Within HSE06, the (001) NiMgO$_{3}$ surface (No. 62) (9.7 Å film) is found to have a computed lowest direct bandgap of 1.326 eV.

A neutral silicon vacancy (V$_{Si}$) (site 3 of 7) in Ge$_{3}$Si$_{13}$ (No. 1) (32-atom cell, Si-rich) was studied in r2SCAN, where its ΔE$_{f}$ equals 3.7 eV.

CsRbH2 (Cmmm) (under +1.2% of biaxial strain in the (110) plane) was studied in PBEsol, where its a equals 5.086 Å, its cell parameter along the b axis equals 5.197 Å and its unit-cell edge length c equals 7.361 Å.

Within r2SCAN, PbSrBa$_{2}$Se$_{4}$ (No. 10) is found to have a computed largest E$_{g}$ near the Fermi energy of 2.526 eV and a computed HOMO-LUMO gap of 2.526 eV.

Nb$_{4}$Ta$_{3}$C$_{7}$ (No. 166) was studied in optPBE-vdW (remark: doubtful: it includes the strain energy of another functional's geometry), where its E$_{form}$ equals -0.7 eV per atom.

A fluorine-on-oxygen substitution (F$_{O}$) (site 3 of 3) in Pb$_{3}$Mg$_{3}$P$_{2}$TeO$_{14}$ (No. 150) (1 in 28) was studied in PBEsol, where its total magnetic moment per cell equals 1 Bohr magnetons and its largest local magnetic moment (spin contribution) equals 0.153 Bohr magnetons.

Within r2SCAN0, Be6Cd2Zn4Te11Br (Cm) (middle pair) (remark: doubtful) is found to have a computed largest E$_{g}$ near the Fermi energy of 2.413 eV.

the (11-20) RbSbTe$_{2}$ surface (No. 160) (4.4 Å film) was studied in HISS, where its ionization potential (IP) equals 4.7 eV.

Within BLYP, Heusler FeCo2Ge (Fm-3m) (remark: doubtful) is found to have a spin polarization ratio near the Fermi energy of -67.14 %.

the (11-20) Ru$_{2}$CaO$_{6}$ surface (No. 162) (5.2 Å film) was studied in SCAN+rVV10 (remark: doubtful: it includes the strain energy of another functional's geometry), where its specific surface energy equals 0.9 J/m².

Within PBEsol, SrMg2Au (Cmcm) is found to have a DOS within ~0.4 eV of E$_{F}$ of 0.537 states/eV per atom.

Within PBEsol, a neutral native gold interstitial (Au$_{i}$) in Al$_{7}$AuSr$_{2}$ (No. 99) (40-atom cell, from the pure elements) is found to have a ΔE$_{f}$ of 1.1 eV.

A cadmium-on-indium substitution (Cd$_{In}$) in pyrochlore In$_{2}$Si$_{2}$O$_{7}$ (1 in 8) was studied in r2SCAN+rVV10, where its total magnetic moment per cell equals 1 Bohr magnetons and its largest local magnetic moment (spin contribution) equals 0.104 Bohr magnetons.

Within HSE06, the (110) PtRh$_{4}$Mg$_{5}$ surface (No. 123) (6.6 Å film) is found to have a computed band gap of 0.0 eV.

Within PET-OMat-S (machine-learned potential), a neutral rhodium vacancy (V$_{Rh}$) (site 1 of 4) in ZnRh$_{9}$Nb$_{2}$ (No. 123) (48-atom cell, from the pure elements) is found to have a ΔE$_{f}$ of 1.8 eV.

Within LDA, FeB-type TiSi (Pnma) (remark: doubtful: it includes the strain energy of another functional's geometry) is found to have an E$_{form}$ of -0.8 eV per atom. As measured, TiSi (Pnma) has a formation enthalpy of -143 kJ/mol (mass spectrometry).

Within r2SCAN, Zr3NbC2N2 (P-6m2) is found to have a DOS within ~0.4 eV of E$_{F}$ of 0.302 states/eV per atom.

A neutral Se-on-In antisite (site 7 of 8) in a sheet of In8Te2Se3S3 (32-atom cell) was studied in HISS (remark: doubtful: the cell, or its vacuum, may be too small for this result), where its ionization potential (IP) equals 6.0 eV.

Within HSE06, a copper-on-silicon substitution (Cu$_{Si}$) in alpha-Co$_{2}$Si (1 in 8) (remark: doubtful: it includes the strain energy of another functional's geometry) is found to have a ΔE$_{sub}$ of 0.8 eV.

Sb substituting for V in Y2VO5 (C2/c) (1 in 4) was studied in HSE06, where its ΔE$_{sub}$ equals 4.9 eV.

Ni2Co4PdPt (Pm) was studied in HSE06, where its DOS within ~0.4 eV of E$_{F}$ equals 0.269 states/eV per atom, its spin polarization ratio near the Fermi energy equals 2.15 % and its largest local magnetic moment (spin contribution) equals 2.284 Bohr magnetons.

A neutral tellurium antisite on the molybdenum site (Te$_{Mo}$) (site 1 of 2) in VMo$_{2}$WTe$_{8}$ (No. 1) (24-atom cell) was studied in r2SCAN+rVV10, where its average nearest-neighbor outward relaxation at the defect site equals 0.307 Å and its largest displacement of a host atom equals 0.710 Å.

Hg$_{4}$Cd$_{2}$ZnSTe$_{6}$ (No. 8) was studied in Stillinger-Weber (force field), where its transverse acoustic velocity v$_{T}$ in polycrystalline form equals 1.592 km/s and its θ$_{D}$^el equals 168.1 K.

Within r2SCAN+rVV10, the (11-20) surface of LaFe2Si (R-3m) (6.1 Å film) is found to have a work function of 3.7 eV.